lead zirconium niobium oxide Pb2ZrNbO6 (R3m) / SevenNet-l3i5 (machine-learned potential) / Voigt–Reuss–Hill shear modulus: 37.90 GPa / Hill-averaged Young's modulus: 103.2 GPa / total energy with respect to the Fm-3m structure: -9.33 meV atom⁻¹
Sc2BiFeO6 (R3) / PET-OMat-S (machine-learned potential) / Voigt–Reuss–Hill shear modulus: 62.74 GPa / Hill-averaged Young's modulus: 164.2 GPa / C11: 260.3 GPa / C12: 132.4 GPa / C13: 88.62 GPa / C33: 184.3 GPa
ordered Ta0.5Nb0.5P (Imm2) / PET-MAD-S 1.6 (machine-learned potential) / Voigt–Reuss–Hill shear modulus: 97.83 GPa / Hill-averaged Young's modulus: 246.4 GPa / Voigt-Reuss-Hill Poisson ratio ν_VRH: 0.259 / longitudinal wave velocity of the polycrystalline aggregate: 5.849 km s⁻¹ / transverse acoustic velocity vT in polycrystalline form: 3.335 km s⁻¹ / Debye temperature from elastic constants: 439.3 K
wurtzite GaSb (P6_3mc) / PET-OMat-S (machine-learned potential) / Voigt–Reuss–Hill shear modulus: 27.37 GPa / Hill-averaged Young's modulus: 67.88 GPa / C11: 82.77 GPa / C12: 28.74 GPa / C13: 18.93 GPa / C33: 92.97 GPa [observed: GaSb (cubic, F-43m): Young's modulus = 76 GPa (298 K); GaSb (phase not stated): shear modulus = 34.2 GPa (isotropic average)]
indium gallium aluminum antimonide In2GaAlSb4 (R3m) / LDA / Voigt–Reuss–Hill shear modulus: 26.24 GPa / Hill-averaged Young's modulus: 67.07 GPa / C11: 88.52 GPa / C12: 33.33 GPa / C13: 27.97 GPa / C33: 97.37 GPa
vanadium nitride VN (Fm-3m) / CHGNet 0.3.0 (machine-learned potential) / Voigt–Reuss–Hill shear modulus: 12.24 GPa / Hill-averaged Young's modulus: 36.06 GPa / C11: 284.4 GPa / C12: 187.4 GPa / C44: 2.30 GPa / Voigt-Reuss-Hill Poisson ratio ν_VRH: 0.473 [observed: shear modulus = 142 GPa (NaCl type), Young's modulus = 380 GPa (cubic, 298 K); VN (Fm-3m): C12 = 135 GPa (film, line-focus acoustic microscopy), C44 = 133 GPa (film, line-focus acoustic microscopy), Poisson's ratio = 0.256 (film, VRH average of measured elastic constants); VN (cubic, Fm-3m): C11 = 530 GPa (epitaxial single-crystal film on MgO(001), 1.2 um thick, SAW velocity directional variation)]
cubic perovskite SrHfO3 / PET-MAD-S 1.6 (machine-learned potential) / Voigt–Reuss–Hill shear modulus: 106.2 GPa / Hill-averaged Young's modulus: 262.8 GPa / C11: 362.7 GPa / C12: 69.18 GPa / C44: 85.32 GPa / Voigt-Reuss-Hill Poisson ratio ν_VRH: 0.238 [observed: SrHfO3 (orthorhombic perovskite, Pnma): shear modulus = 87.9 GPa (ceramic, 298 K, 91% dense, ultrasonic pulse-echo); SrHfO3 (perovskite, Pnma): Young's modulus = 194 GPa]
ordered GaTe0.5Se0.5 (P-6m2) / rVV10 (remark: doubtful) / Voigt–Reuss–Hill shear modulus: 16.79 GPa / Hill-averaged Young's modulus: 42.25 GPa / C11: 74.26 GPa / C12: 21.99 GPa / C13: 13.08 GPa / C33: 36.34 GPa
indium aluminum phosphide InAl5P6 (P31m) / MACE-MPA-0+D3(BJ) (machine-learned potential) / Voigt–Reuss–Hill shear modulus: 39.93 GPa / Hill-averaged Young's modulus: 104.8 GPa / C11: 148.6 GPa / C12: 73.88 GPa / C13: 52.88 GPa / C33: 178.5 GPa
ordered In0.5Al0.5N (P4/mmm) / GGA-PBEsol / Voigt–Reuss–Hill shear modulus: 136.7 GPa / Hill-averaged Young's modulus: 337.6 GPa / C11: 422.3 GPa / C12: 65.04 GPa / C13: 148.4 GPa
La3YO4Cl4 (I4mm) / MACE-MPA-0 (machine-learned potential) / Voigt–Reuss–Hill shear modulus: 18.05 GPa / Hill-averaged Young's modulus: 49.28 GPa / C11: 138.3 GPa / C12: 39.82 GPa / C13: 46.76 GPa / C33: 57.10 GPa
Hf4CN2 (Cmme) / PET-OMat-S (machine-learned potential) / Voigt–Reuss–Hill shear modulus: 127.9 GPa / Hill-averaged Young's modulus: 319.8 GPa / frequency of the highest optical mode at Γ in the computed cell: 629.9 cm-1 / total-energy difference E − E(ordered I-4m2): 7.357 meV atom⁻¹